Within optB88-vdW, a (100) film of Ga2HfY2 (ca. 14 Å thick, in the ordered crystal's own setting, outermost Ga sites occupied by Pb) is found to have a vacuum work function of 3.62 eV.
Within DFT-r2SCAN, the (11-20) surface of Nb2V2CN3 [P3m1] (7.2 Å film) (remark: doubtful) is found to have a mean density of states in a window of roughly ±0.2 eV centred on E_F of 0.276 states/eV per atom, a spin polarisation near the Fermi level of 49.29 % and a highest spin magnetic moment among all atomic sites of 1.366 μB.
Mn3NbHf2 [P4/mmm, no. 123] was studied in BEEF-vdW (remark: doubtful), where its volume equals 15.3 A^3/atom.
A (101) slab of Ti3Sb [I4/mcm, no. 140] (film thickness 11.6 Å) was studied in DFT-HSE06, where its calculated E_g equals 0.00 eV. As measured, bulk Ti3Sb (A15, Pm-3n) has a band gap of 0 eV (a metal, no gap).
An Al-for-Zn substitution (next to 4 Pt and 4 Zn) in Zn2PtZr [F-43m, no. 216] (1-in-16 replacement) was studied in PET-OMat-S (machine-learned potential), where its energy of substitution equals -0.64 eV.
Within r2SCAN+SOC, a neutral Zr vacancy (8-fold site) in Zn2AgZr3 [P4/mmm, no. 123] (pure-element reservoirs, 24-atom supercell) (remark: doubtful: it includes the strain energy of another functional's geometry) is found to have a formation energy of 1.99 eV.
A neutral Al vacancy (next to 6 Al, 2 Cu and 2 Pt) in Al10Cu2Pt3 [I4/mmm, no. 139] (pure-element reservoirs, 30-atom supercell) was studied in MACE-MPA-0 (machine-learned potential), where its formation energy equals 2.06 eV.
The (100) surface of Au2Cu8Si [C2/m] (12.7 Å film) was studied in r2SCAN+SOC (remark: doubtful: it includes the strain energy of another functional's geometry), where its surface energy equals 1.49 J/m2.
A Mg-for-Hg substitution in HgCd3S4 [Pm, no. 6] (1-in-4 replacement) was studied in DFT-r2SCAN, where its cell length a equals 6.767 angstrom, its unit-cell parameter b equals 4.159 angstrom, its c equals 7.203 angstrom, its average bond length at the dopant site (4 nearest neighbors) equals 2.459 angstrom and its atomic volume change ΔΩ/Ω_0 equals -0.854 %.
A neutral Mn vacancy in CaMg2MnSe4 [Fmmm] (32-atom cell) was studied in MS0, where its net magnetic moment of the simulation cell (spin only) equals 3 μB and its highest spin magnetic moment among all atomic sites equals 4.442 μB.
The (010) surface of RbNbS3 [Cmc21] (6.1 Å film) was studied in DFT-HSE06, where its calculated E_g equals 0.90 eV.
Within r2SCAN+D3(BJ)-ATM, Sn substituting for Ga in La5Ru3Ga2 [I213] (1 in 8) is found to have an energy of substitution of -0.21 eV.
An O-for-S substitution (site 4 of 4) in MnY2S4 [Cmc2_1, no. 36] (1-in-16 replacement) was studied in DFT-PBEsol (remark: not the ground state), where its energy of substitution equals -2.04 eV.
CuAcOS [P4/nmm, no. 129] was studied in DFT-HSE06, where its volume equals 18.2 A^3/atom.
A Zr-for-Cu substitution in wurtzite-stannite CdCu2SiS4 (with 25% zirconium) was studied in WC, where its calculated energy separation between the highest filled and lowest empty states equals 0.000 eV.
Within DFT-r2SCAN, Ba2GeTe5 [Cm, no. 8] is found to have a mean density of states in a window of roughly ±0.4 eV centred on E_F of 0.128 states/eV per atom.
An In-for-Si substitution in Al6CoSi2 [P31m, no. 157] (1-in-12 replacement) was studied in DFT (LDA), where its mean density of states in a window of roughly ±0.4 eV centred on E_F equals 0.269 states/eV per atom.
Within SOGGA, a (10-11) slab of Ni6HfSi6 [P6/mmm, no. 191] (film thickness 11.1 Å) is found to have a vacuum work function of 4.91 eV.
A (110) slab of Hg2SnCdSe4 [Pmn2_1, no. 31] (film thickness 11.4 Å) was studied in DFT-HSE06, where its average nearest-neighbor distance equals 2.641 angstrom, its slab thickness d between the centres of the outermost atoms equals 10.83 angstrom and its minimum interatomic distance equals 2.565 angstrom.
Within DFT-PBEsol, Fe substituting for Mn in MnSnF6 [P-1] (1 in 4) is found to have a net magnetic moment of the simulation cell (spin only) of 0.926 μB and a highest spin magnetic moment among all atomic sites of 4.280 μB.
Within MS0, a (11-20) slab of InZnAsTe [R3m, no. 160] (film thickness 10.7 Å) is found to have a valence band maximum below the vacuum level of 5.14 eV.
Within DFT (LDA), a sheet of 3R-InSe (3-layer) is found to have an electron affinity of 5.08 eV. Experimentally, InSe (layered, R3m) has an electron affinity of 4.45 eV (few layers).
CaSrBa2O4 [P4/mmm, no. 123] was studied in DFT-HSE06, where its Hill shear modulus equals 47.66 GPa, its polycrystalline Young's modulus (Hill) equals 120.6 GPa, its ν (Hill average) equals 0.265, its longitudinal sound velocity v_l (polycrystalline) equals 5.359 km/s, its S-wave velocity of the polycrystalline material equals 3.030 km/s and its θ_D from elastic constants equals 378.4 K.
Within DFT-r2SCAN, a (11-20) slab of CuBa [R-3m, no. 166] (film thickness 4.4 Å) is found to have a calculated E_g of 0.00 eV.
Within PBEsol+DMFT, a neutral Te vacancy (site 3 of 4) in VMo3Te8 [P-6m2, no. 187] (36-site supercell) is found to have a largest paramagnetic-state d-shell local moment at long times of 0.739 μB and a highest instantaneous on-site magnetic moment of the d electrons of 1.974 μB.
A neutral Cr vacancy in TaCrAlC [P-6m2] (32-atom cell) was studied in DFT-HSE06, where its mean density of states in a window of roughly ±0.4 eV centred on E_F equals 0.281 states/eV per atom, its spin polarisation near the Fermi level equals 12.82 % and its highest spin magnetic moment among all atomic sites equals 2.116 μB.
An Ir-for-Rh substitution in In2Pt5Rh [Pbam, no. 55] (1-in-4 replacement) was studied in DFT-HSE06, where its mean density of states in a window of roughly ±0.4 eV centred on E_F equals 0.578 states/eV per atom.
Within DFT-r2SCAN, GaAlLi2Te2Se2 [P1, no. 1] is found to have a harmonic mean of the directional hole effective masses of 0.472 m_e and a Li2AlGaTe4–Li2AlGaSe4 mixing energy (Pc endmembers as reference) of 14.52 meV atom⁻¹.
Within SevenNet-l3i5 (machine-learned potential), Ag2SbF8 [C2/m, no. 12] is found to have a B_0 of 24 GPa.
Within vdW-DF-C09, a (10-11) slab of Ag2Pt3 [R-3m, no. 166] (film thickness 4.8 Å) is found to have a mean density of states in a window of roughly ±0.2 eV centred on E_F of 1.157 states/eV per atom.
AlCo4La [P-6m2, no. 187] was studied in HISS (remark: doubtful: the cell isn't fully relaxed), where its mean density of states in a window of roughly ±0.4 eV centred on E_F equals 0.402 states/eV per atom, its spin polarisation near the Fermi level equals -15.39 % and its highest spin magnetic moment among all atomic sites equals 2.369 μB.
Li4HF3 [Pm-3m, no. 221] was studied in DFT-HSE06, where its cell length a equals 4.008 angstrom.